SnGeS3Se [No. 12], substitutional Br on the S site (next to 1 Ge and 2 Sn), 1 in 12 / DFT-r2SCAN / a-axis lattice constant 12.65 Å / lattice constant b 7.132 Å / unit-cell edge length c 7.432 Å / ⟨d⟩ from the doped site to its 3 NNs 2.883 Å / relative change in mean atomic volume 1.808 %
ZrO2 [No. 62], (0 1 0) surface, 4.0 Å film / rigid-ion Morse (force field) / E_surf 0.99 J/m2; vs observed: ZrO2 (amorphous): mean surface energy = 0.5 J/m² (surface in air, drop solution calorimetry)
Mg2BiSb3O12 [No. 35], neutral O vacancy defect (site 2 of 6), 36-atom cell, from the pure elements / DFT (LDA) (remark: doubtful: it includes the strain energy of another functional's geometry) / formation energy 3.53 eV
AuInO2 [No. 166], substitutional N on the O site, 7.14% N / DFT-r2SCAN / a-axis lattice constant 3.315 Å / unit-cell edge length c 18.63 Å / ⟨d⟩ from the doped site to its 4 NNs 2.104 Å / relative change in mean atomic volume -0.272 %
L10 PtNi [No. 123], (1 1 0) surface, 5.7 Å film / MEAM (force field) / E_surf 2.18 J/m2
Ga4PAs3 [No. 8], (0 1 0) surface, 4.0 Å film / HSE06@PBE / E_vac − E_VBM 5.72 eV
δ-MoN [No. 186], neutral N vacancy defect (site 2 of 2), 32-atom cell, Mo-rich / DFT-PBEsol / formation energy 0.79 eV
Ca3Ag3PAs2 [No. 143], neutral As on the Ag site, 27-atom cell / DFT-PBEsol / mean outward relaxation of the nearest neighbours around the defect 0.026 Å / maximum host-atom displacement 0.198 Å
HfTiSi4 [No. 11], neutral Hf vacancy defect, 24-atom cell / DFT-PBEsol / density of electronic states g(E) within roughly 0.4 eV on either side of the Fermi level 0.300 states/eV per atom
BaSrNb2O6 [P4/mmm], neutral Nb vacancy, 30-atom cell / DFT-r2SCAN / density of electronic states g(E) within roughly 0.4 eV on either side of the Fermi level 0.147 states/eV per atom
MgAuGa [No. 189] / WC / density of electronic states g(E) within roughly 0.4 eV on either side of the Fermi level 0.292 states/eV per atom
Sb2SSeTe, neutral S vacancy in a sheet, 35-atom cell / DFT-PBEsol (remark: doubtful) / electron affinity (EA) 4.82 eV
Sn3SiO8 [C2] / PBE0@PBE / computed E_gap 4.62 eV
Si6C5Ge [No. 8] / vdW-DF-cx / density of electronic states g(E) within roughly 0.4 eV on either side of the Fermi level 0.085 states/eV per atom
InAlS3 [No. 161] / MACE-MPA-0 (machine-learned potential) / G_VRH 31.63 GPa / aggregate Young's modulus Y (VRH) 83.91 GPa / C11 136.7 GPa / C12 69.39 GPa / C13 47.99 GPa / C33 125.8 GPa
RuFeBr6 [No. 146], two-dimensional structure, 1 layer / rev-vdW-DF2 (remark: doubtful) / heat of formation -0.53 eV per atom
Cu2GaAlO4 [No. 164], (10-10) surface, 7.6 Å film / DFT-PBEsol / ⟨d_NN⟩ 1.860 Å / z_max − z_min of the slab's atomic positions 6.888 Å / shortest interatomic distance 1.827 Å
Sn2Pt2Se3S5, two-dimensional structure / revPBE / computed E_gap 0.88 eV
NaLaHfZrO6 [No. 82] / DFT-PBE / hole eff. mass (directional harmonic avg.) 1.270 m₀
Ta3N5, (001) slab, about 10 Å thick, with Sb for the outermost Ta / DFT-PBEsol / E_vac − E_VBM 5.03 eV
TaWSi4 [No. 65] / DFT-r2SCAN / density of electronic states g(E) within roughly 0.2 eV on either side of the Fermi level 0.221 states/eV per atom
ScAlN2 [No. 12], neutral Al vacancy defect (site 2 of 2), 24-atom cell, from the pure elements / DFT-r2SCAN / formation energy 8.18 eV
AlSb [F-43m], (110) surface, 17.6 Å film / DFT-PBE / electron affinity (EA) 4.11 eV; vs observed: electron affinity = 3.6 eV ((110) face, photoelectric threshold minus the band gap)
PtPdSi [No. 216], (1 1 0) surface, 6.1 Å film / DFT-PBEsol (remark: doubtful: it includes the strain energy of another functional's geometry) / E_surf 1.47 J/m2